H6Li4Rh (R-3c) / r2SCAN / Vzz(H): 0.71 ×10²¹ V/m² / EFG asymmetry parameter η at the H site: 0.11 / modulus of the hydrogen nuclear quadrupole coupling e²Qq/h: 0.049 MHz / max. NQR freq. (H): 0.038 MHz
GaPrPt (Pnma) / r2SCAN / stiffness coefficient c44: 46.1 GPa / stiffness coefficient c55: 19.1 GPa / stiffness coefficient c66: 25.8 GPa
Zr3Sn (Cmcm) / r2SCAN / plasma frequency: 2.81 eV / rms band velocity at the Fermi level: 3.17 ×10⁵ m/s / product of resistivity and mean free path: 21.4 ×10⁻¹⁶ Ω m² / ωp,min: 2.52 eV / maximum Drude plasma frequency: 2.99 eV / figure of merit ρλ along the optimal transport axis: 19.4 ×10⁻¹⁶ Ω m²
La5Zn (P4/mmm) / r2SCAN / formation energy per atom: -0.1 eV atom⁻¹
Ca2Pt7AlP3 (I-4m2) / r2SCAN / Pt 5d orbital occupancy per atom: 8.9 / occupied Pt 5d band center relative to the Fermi level: -4.01 eV / Al 3p orbital occupancy per atom: 2.2 / occupied Al 3p band center relative to the Fermi level: -5.10 eV / P 3p orbital occupancy per atom: 3.9 / occupied P 3p band center relative to the Fermi level: -4.98 eV
AgCa3Mg5 (P-62m) / r2SCAN / average atomic basin volume of calcium from Bader analysis: 17.6 Å^3 / average atomic basin volume of magnesium from Bader analysis: 29.8 Å^3 / average atomic basin volume of silver from Bader analysis: 49.5 Å^3
Cs2VSe2S (C2/m) / r2SCAN+rVV10 / energy separation between the two highest valence bands: 0.89 eV
AmLiO2 (Pnma) / r2SCAN / resistivity × MFP, worst axis: 191 ×10⁻¹⁶ Ω m² / transport spin polarization: 100 %
InNb5Ta4 (P4/mmm) / r2SCAN / formation energy per atom: 0.0 eV atom⁻¹
La2O6TiZn (P21/c) / GW (G₀W₀@r2SCAN) / calculated min. direct gap: 5.01 eV / quasiparticle weight at the valence band maximum: 0.77 / QP renormalization factor Z_CBM: 0.75 / calculated SOC-corrected band gap: 5.00 eV / calculated smallest same-k valence-to-conduction gap with SOC: 5.00 eV; vs experiment: band gap 3.9 eV (powder, diffuse reflectance)
C17H15CuNO4 (P-1) / HSE06 / calculated energy band gap: 3.3 eV
Mo6SiZn (Pm-3) / r2SCAN / R(450 nm): 57 % / R(550 nm): 60 % / R(633 nm): 59 % / R(650 nm): 59 %